Calculated properties

With HSE06, we obtain for Ca₂SF₂ (space group No. 164) a calculated Eg (direct) of 4.792 eV.

Calculations on As_W in wolframite-type WMgO₄ (space group No. 13) (1 in 8) with PBEsol yield a calculated maximum gap around the Fermi energy of 2.967 eV and a calculated energy gap between occupied and unoccupied states of 0.045 eV. As measured, undoped WMgO4 (wolframite, monoclinic, P2/c) has a band gap of 4.06 eV.

Calculations on As_Te (next to 1 Mo and 2 Nb) in Mo₃NbSe₆Te₂ (space group No. 1) (1 in 4) with rVV10 (remark: doubtful: it relaxed to a cell whose proportions differ from the given one's by over 8%) yield a substitutional energy of 0.55 eV.

With DD-PBE0, we obtain for InNaK₂Sb₂ (space group No. 64) a calculated maximum gap around the Fermi energy of 1.246 eV and a calculated energy gap between occupied and unoccupied states of 1.246 eV.

With TASK, we obtain for Cd_Al in Al₂ZnO₄ spinel (1 in 16) a M_tot per cell of 0.995 Bohr magnetons and a maximum local spin moment of 0.111 Bohr magnetons.

With r2SCAN+SOC, we obtain for a (110)-oriented surface of Al₈Rh (space group No. 139) (11.9 Å film) a density of states within about 0.2 eV of the Fermi energy of 0.488 states/eV per atom.

Calculations on a (100)-oriented surface of GaNiV₄ (space group No. 65) (7.8 Å film) with PBEsol yield a density of states within about 0.2 eV of the Fermi energy of 1.053 states/eV per atom.

Calculations on a (110)-oriented surface of ZnRh₃W₂ (space group No. 123) (3.9 Å film) with HSEsol yield a calculated bandgap of 0.00 eV.

Calculations on neutral Pd_Hf in Al₃AuNiPdHf₃ (space group No. 143) (27-atom cell, from the pure elements) with r2SCAN yield a formation enthalpy of 1.02 eV.

Calculations on a neutral Fe-on-Co antisite in CuFeCo4Se8 (space group I-4m2) (28-atom cell, from the pure elements) with r2SCAN+rVV10 (remark: not the ground state; doubtful: it includes the strain energy of another functional's geometry) yield a formation enthalpy of 0.42 eV.

With MACE-MPA-0+D3(BJ) (machine-learned potential), we obtain for neutral Vac_K (site 2 of 3) in Sn₂Zn₂NaK₃ (space group No. 6) (32-atom cell, from the pure elements) a formation enthalpy of 1.06 eV.

Calculations on neutral S_Pb (site 6 of 6) in Pb₃S₂Se (space group No. 8) (36-atom cell, from the pure elements) with r2SCAN+rVV10 (remark: doubtful: it includes the strain energy of another functional's geometry) yield a formation enthalpy of 2.20 eV.

With r2SCAN+SOC, we obtain for a (110)-oriented surface of CuAg₄ (space group No. 47) (9.1 Å film) (remark: doubtful: it includes the strain energy of another functional's geometry) a surface energy σ of 0.99 J/m^2.

With HISS, we obtain for a (110)-oriented surface of vacancy-ordered double perovskite PdRb₂Br₆ (14.6 Å film) an electron affinity χ of 5.55 eV.

Calculations on a (100)-oriented surface of Ag₂Au (space group No. 71) (7.1 Å film) with PBEsol yield a work function Φ of 4.57 eV.

Calculations on neutral Vac_Lu in BiLuO₄ (space group No. 15) (24-atom cell, from the pure elements) with LDA (remark: doubtful: it includes the strain energy of another functional's geometry) yield a formation enthalpy of 15.21 eV.

With HSE06, we obtain for Bi_Mg in bridgmanite (MgSiO₃) (space group No. 62) (1 in 8) a calculated maximum gap around the Fermi energy of 4.314 eV, a calculated energy gap between occupied and unoccupied states of 1.324 eV and a M_tot per cell of 1 Bohr magnetons. As measured, undoped MgSiO3 (enstatite, Pbca) has a band gap of 8.8 eV (300 K, normal-incidence specular reflectance).

Calculations on neutral Va_O (site 3 of 3) in Al₄VO₇ (space group No. 63) (24-atom cell) with r2SCAN yield a calculated maximum gap around the Fermi energy of 1.197 eV and a calculated energy gap between occupied and unoccupied states of 1.197 eV.

With BEEF-vdW, we obtain for a (11-20)-oriented surface of Ga₅N₂P₂Sb (space group No. 160) (3.6 Å film) (remark: doubtful: it includes the strain energy of another functional's geometry) a surface energy σ of 0.19 J/m^2.

With PBEsol, we obtain for ZnCdSn2As4 (space group P1) a calculated bandgap of 0.00 eV.

Calculations on Zr₈C₃N₄O (space group No. 166) with HISS yield a density of states within about 0.4 eV of the Fermi energy of 0.211 states/eV per atom.

Calculations on Ni_In in NbInO₄ (space group No. 13) (1 in 4) with HSE06 (remark: doubtful) yield a calculated maximum gap around the Fermi energy of 1.901 eV and a calculated energy gap between occupied and unoccupied states of 1.901 eV.

With r2SCAN, we obtain for NiZrSi (space group No. 44) a heat of formation of -0.89 eV/atom.

Calculations on Hf6CoPd2 (space group Amm2) with PBEsol yield a lowest optical phonon frequency at Γ (imaginary shown as negative) of 46.21 1/cm.